Calculated properties

formula & symmetry & case & functional & remark & result & experiment \\
\hline
Ni$_2$In$_3$ & No. 164 & +2.4% uniaxial deformation along [0001] & HSE & - & DOS within ~0.2 eV of E$_F$ 0.253 states/eV per atom & - \\
Fe2CoMn3 & P2/m & - & GGA-PBEsol & not the ground state; doubtful & DOS within ~0.2 eV of E$_F$ 1.464 states/eV per atom & - \\
CuAl2-type dichromium boride & - & at a pressure of 3 GPa & r²SCAN & - & DOS within ~0.2 eV of E$_F$ 0.739 states/eV per atom & - \\
W$_2$MoCo$_3$ & No. 25 & at a pressure of 1.5 GPa & MS-B86bl & - & DOS within ~0.2 eV of E$_F$ 1.103 states/eV per atom & - \\
Ga2Al2N3P & R3m & +1% biaxial strain in the (0001) plane & SG4 & - & DOS within ~0.2 eV of E$_F$ 0.083 states/eV per atom & - \\
Pb4Rh2Au2CN & I4/mmm & - & OFR2 & doubtful & DOS within ~0.2 eV of E$_F$ 0.385 states/eV per atom & - \\
RhPd3 & Cmmm & - & HSE & - & DOS within ~0.2 eV of E$_F$ 1.052 states/eV per atom; average Fermi velocity 3.599 10⁵ m/s; Hill shear modulus 70.91 GPa; Hill-averaged Young's modulus 190.6 GPa; ν$_H$ 0.344; longitudinal wave velocity of the polycrystalline aggregate 4.969 km s⁻¹ & - \\
PbHg$_4$S$_5$ & No. 139 & lattice fixed to that of PbCd$_4$S$_5$ & HSE & - & DOS within ~0.2 eV of E$_F$ 0.144 states/eV per atom & - \\
WIrNi$_4$ & No. 216 & -0.5% isotropic strain within the (001) plane & optB88-vdW & - & DOS within ~0.2 eV of E$_F$ 1.047 states/eV per atom & - \\
MnGe (manganese monogermanide) & No. 198 & -1% isotropic strain within the (111) plane & GGA-PBEsol & - & DOS within ~0.2 eV of E$_F$ 0.742 states/eV per atom; spin polarization P close to the Fermi level 9.38 %; maximum local spin moment 1.965 μB; E$_{strain}$ 2.393 meV atom⁻¹; mean in-plane stress (negative in compression) -2.632 GPa & MnGe (P213): ordered moment 1.81 μB (for Mn, in a model of a helix of constant moment, at 1.8 K, by neutron diffraction, on a powder) \\
Sr$_2$VGeO$_6$ & No. 225 & shear strain of +0.75% between the [001] and [110] directions & BLYP & - & DOS within ~0.2 eV of E$_F$ 0.405 states/eV per atom; spin polarization P close to the Fermi level 100 %; maximum local spin moment 0.971 μB & - \\
Ni$_2$Cu$_2$Al$_3$ & No. 107 & +1.2% isotropic strain within the (001) plane & HSE & - & DOS within ~0.2 eV of E$_F$ 0.248 states/eV per atom; E$_{strain}$ 1.377 meV atom⁻¹; mean in-plane stress (negative in compression) 1.436 GPa & - \\
A15 V$_3$Ge & No. 223 & shear strain of +1.8% between the [110] and [001] directions & rMS-RPBEl & - & DOS within ~0.2 eV of E$_F$ 1.446 states/eV per atom & - \\
CeYNi$_2$Bi$_2$ & No. 115 & - & v2-sregTM & - & DOS within ~0.2 eV of E$_F$ 0.500 states/eV per atom; spin polarization P close to the Fermi level 69.02 %; maximum local spin moment 0.804 μB & - \\
Co$_2$NiAl$_2$ & No. 160 & - & MN15-L & - & DOS within ~0.2 eV of E$_F$ 0.820 states/eV per atom; spin polarization P close to the Fermi level -64.84 %; maximum local spin moment 1.775 μB & - \\
Mn$_2$SnGe & No. 107 & +3% isotropic strain within the (001) plane & HISS & doubtful: the cells may be in different spin or electronic states, so their differences needn't come from the stated change & DOS within ~0.2 eV of E$_F$ 0.165 states/eV per atom; average Fermi velocity 3.249 10⁵ m/s; E$_{strain}$ -17.15 meV atom⁻¹; mean in-plane stress (negative in compression) 4.817 GPa & - \\
NaIn$_2$LaP$_2$ & No. 164 & lattice fixed to that of NaLi$_2$LaP$_2$ & r²SCAN & - & DOS within ~0.2 eV of E$_F$ 0.353 states/eV per atom & - \\
PtPd7 & Cmmm & +3% uniaxial strain along [001] & LDA & - & DOS within ~0.2 eV of E$_F$ 2.149 states/eV per atom & - \\
La4AsPTe2 & Pmm2 & -3% biaxial strain in the (001) plane & optB88-vdW & - & DOS within ~0.2 eV of E$_F$ 0.293 states/eV per atom & - \\
WS$_2$ (tungsten disulfide) & No. 166 & - & r²SCAN+D3(BJ) & - & DOS within ~0.2 eV of E$_F$ 0.373 states/eV per atom; average Fermi velocity 4.893 10⁵ m/s & - \\
SrLa2Cu3Ag3 & P-62m & - & GGA-PBEsol & - & DOS within ~0.2 eV of E$_F$ 0.645 states/eV per atom & - \\
AuSnBi & No. 107 & - & r²SCAN+rVV10 & - & DOS within ~0.2 eV of E$_F$ 0.410 states/eV per atom & - \\
Ni3Si & Pm-3m & +1% biaxial strain in the (110) plane & r²SCAN & - & DOS within ~0.2 eV of E$_F$ 0.558 states/eV per atom; average Fermi velocity 1.555 10⁵ m/s; E$_{strain}$ 2.944 meV atom⁻¹; mean in-plane stress (negative in compression) 4.465 GPa & - \\
CaZr2Mo & P4/mmm & - & PBEsol+SOC & - & DOS within ~0.2 eV of E$_F$ 0.961 states/eV per atom; average Fermi velocity 2.444 10⁵ m/s & - \\